Simulation summary

Within r²SCAN+SOC, WCoP(001) (Pnma, No. 62) (thickness t = 10.1 Å) is found to have a work function φ of 4.3 eV.

A sheet of PtSnSe₄ (C2/m, No. 12) (number of layers: 2) was studied in r²SCAN+rVV10, where its cleavage energy E_cl equals 0.3 J/m².

Within r²SCAN+rVV10, GaAl3PAs3 (Pm) (remark: doubtful: it includes the strain energy of another functional's geometry) is found to have a ΔE_f of -0.6 eV atom⁻¹.

Within PBEsol, TiGeSi(110) (F222, No. 22) (thickness t = 4.3 Å) (remark: doubtful) is found to have a density of states N(E) averaged over approximately E_F ± 0.2 eV of 0.472 states/eV per atom.

A sheet of Zr₃Hf₂S₁₀ (C2/m, No. 12) (number of layers: 2) was studied in PBE+D3(BJ) (remark: doubtful: differences from other cells or methods may come from unequal k-meshes, smearings or other settings), where its direction-averaged hole mass m_h (harmonic mean) equals 0.263 mₑ.

A neutral missing oxygen atom (next to 2 Ge and 1 Sn) in SnGeO₄ (Cmmm, No. 65) (24-atom supercell, referenced to the pure elements) was studied in PBE (remark: doubtful: it includes the strain energy of another functional's geometry), where its energy of formation equals 3.6 eV.

A (111) slab of diamond (carbon) (hydrogen-terminated film, 8.2 Å thick) was studied in HSE06@PBE, where its theoretical bandgap energy equals 3.6 eV. In experiments on bulk C (diamond, Fd-3m), the band gap is 5.5 eV.

Within r²SCAN+rVV10, a sheet of rhombohedral antimony triselenide (number of layers: 2) is found to have an ionization potential (IP) of 5.3 eV. Measurements on Sb2Se3 (orthorhombic, Pbnm setting, Pnma) find an ionisation energy of 5.13 eV ((100) face, XPS valence band edge and secondary electron cut-off).

Sn₂SiGeO₈ (Immm, No. 71) was studied in rigid-ion Morse (force field), where its Hill-averaged shear modulus G_H equals 129.4 GPa, its Young's modulus E in the Hill approximation equals 331.9 GPa, its largest normal-mode wavenumber at the simulation cell's Brillouin-zone center equals 939.5 cm⁻¹, its mixing energy relative to SnGeO₄ and SnSiO₄ in the Cmmm structure equals 7.380 meV per atom, its ν_H equals 0.282 and its polycrystalline longitudinal elastic wave velocity v_l equals 8.272 km/s.

Within PBE+SOC, PdPtGeSi (Pmn2₁, No. 31) is found to have a density of states N(E) averaged over approximately E_F ± 0.2 eV of 0.260 states/eV per atom.

A sheet of Hf₂TiS₆ was studied in optB88-vdW, where its ionization potential (IP) equals 6.6 eV.

Within r2SCAN, the (001) surface of ZrSi2 (Cmcm) (9.2 Å film) is found to have a density of states N(E) averaged over approximately E_F ± 0.2 eV of 0.367 states/eV per atom.

Within vdW-DF-cx, NiIr₂Si₆ (I4/mmm, No. 139) is found to have a density of states N(E) averaged over approximately E_F ± 0.2 eV of 0.266 states/eV per atom.

Zn₂MgCd₃Te₆ (P31m, No. 157) was studied in LDA (remark: doubtful: it includes the strain energy of another functional's geometry), where its mixing energy relative to CdZnTe₂ and CdMgTe₂ in the P3m1 structure equals -1.295 meV per atom.

Zn₃CdO₄ (Pm, No. 6) was studied in PBEsol, where its mean atomic volume equals 13 Å³/atom.

Within PBEsol, pyrite-type iron diselenide (remark: doubtful) is found to have a density of states N(E) averaged over approximately E_F ± 0.4 eV of 0.177 states/eV per atom.